Calculated properties

compound & space group & system & method & remark & volume per atom [Å3/atom] & measured \\
\hline
ordered SnS$_{1.75}$Te$_{0.25}$ & P3m1, No. 156 & biaxially strained by -1.5% in the (0001) plane & PBE+D3(BJ) & - & 23.1 & - \\
MoZr$_4$C$_5$ & R$\bar{3}$m, No. 166 & +0.8% [0001] uniaxial strain & PET-OMAD-S (machine-learned potential) & - & 12.1 & - \\
In$_3$PAsSb & Cm, No. 8 & - & PBEsol & - & 29.2 & - \\
ordered Sr$_3$Si$_{0.5}$Ge$_{0.5}$O & Pmma, No. 51 & biaxially strained by +2.4% in the (001) plane & PBE & - & 27.2 & - \\
ordered Sn$_{0.125}$Ge$_{0.125}$Si$_{0.75}$O$_2$ & C2, No. 5 & biaxially strained by -1% in the (010) plane & PBEsol & - & 14.8 & - \\
AlGaSb2 & P3m1 & - & PET-MAD-S 1.6 (machine-learned potential) & - & 29.2 & - \\
ordered Ta$_{0.5}$Nb$_{0.5}$C & R$\bar{3}$m, No. 166 & - & PBEsol & - & 10.9 & - \\
Ag$_5$Eu & P6/mmm, No. 191 & - & PET-OMat-S (machine-learned potential) & - & 21.9 & volume = 21.17 Å³/atom (diffraction) \\
NdLaLi$_2$O$_4$ & I$\bar{4}$m2, No. 119 & - & PBEsol & - & 14.8 & - \\
Al$_5$Cu & P$\bar{3}$m1, No. 164 & -1.5% [0001] uniaxial strain & PBEsol & - & 15.2 & - \\
ordered Ga$_{0.5}$Al$_{0.5}$P$_{0.75}$As$_{0.25}$ & Pm, No. 6 & biaxially strained by +1.2% in the (100) plane & PBEsol & - & 21.3 & - \\
ordered Si$_{0.5}$Sn$_{0.5}$ & C2/m, No. 12 & - & PET-OMat-S (machine-learned potential) & - & 27.6 & - \\
ordered PbHf$_{0.5}$Ti$_{0.5}$O$_3$ & Pmm2, No. 25 & - & PBEsol & - & 13.4 & - \\
Ca$_2$Ge & P6$_3$/mmc, No. 194 & - & PBEsol & - & 25.6 & Ca2Ge (P63mc): volume = 31.39 Å³/atom (diffraction) \\
BiCuS$_2$ & P3m1, No. 156 & at 6 GPa & PET-MAD-S 1.6 (machine-learned potential) & - & 21.2 & BiCuS2 (Pnma) at ambient pressure: volume = 21.85 Å³/atom (diffraction) \\
GaCo$_2$La$_2$As & Imm2, No. 44 & - & optB88-vdW & - & 21.0 & - \\
CoPt2NiSi2 & R3m & at 5 GPa & PBEsol & - & 13.1 & - \\
ZrCu & Pm$\bar{3}$m, No. 221 & - & PBEsol & - & 16.8 & - \\
rutile (TiO$_2$) & - & +4.5% [110] uniaxial strain & PBEsol & - & 10.7 & unstrained TiO2 (P42/mnm): volume = 10.38 Å³/atom (diffraction) \\
Al$_3$Zr$_3$C$_5$ & P6$_3$/mmc, No. 194 & - & PBEsol & - & 12.0 & - \\
Fe$_2$LaSrO$_6$ & P4/mmm, No. 123 & - & PBEsol & - & 11.0 & - \\
Cu$_3$CoW$_2$Ti$_2$ & I4mm, No. 107 & - & MACE-MPA-0 (machine-learned potential) & - & 13.9 & - \\
Fe$_3$TiO$_6$ & R3, No. 146 & biaxially strained by -1% in the (0001) plane & SevenNet-0 (machine-learned potential) & - & 10.6 & - \\
CdMg2SeTe2 & P3m1 & - & r2SCAN & - & 31.6 & - \\
Ga3AsSb2 & Imm2 & - & r2SCAN & - & 26.7 & - \\
ordered In$_{0.75}$Ga$_{0.125}$Al$_{0.125}$N & P3m1, No. 156 & biaxially strained by -1.5% in the (0001) plane & MACE-MPA-0 (machine-learned potential) & - & 14.4 & - \\
ordered Ge$_{0.75}$Sn$_{0.25}$S$_{0.5}$Te$_{0.5}$ & P4/mmm, No. 123 & at 1 GPa & LDA & - & 23.3 & - \\
ordered Sn$_{0.25}$Si$_{0.25}$Ge$_{0.5}$ & P3m1, No. 156 & - & GFN1-xTB (tight binding) & - & 25.5 & - \\
ordered Ge$_{0.5}$Si$_{0.5}$O$_2$ & P2$_1$, No. 4 & at 3 GPa & rigid-ion Morse (force field) & - & 13.1 & - \\
ordered In$_{0.5}$Ga$_{0.5}$Te & Pmn2$_1$, No. 31 & - & PET-OMAD-S (machine-learned potential) & - & 27.7 & - \\
L21 Ru$_2$MnGe & - & - & PET-OMat-S (machine-learned potential) & not the ground state & 13.5 & - \\
B2 FeTi & - & - & SevenNet-0 (machine-learned potential) & - & 12.9 & volume = 13.18 Å³/atom (diffraction) \\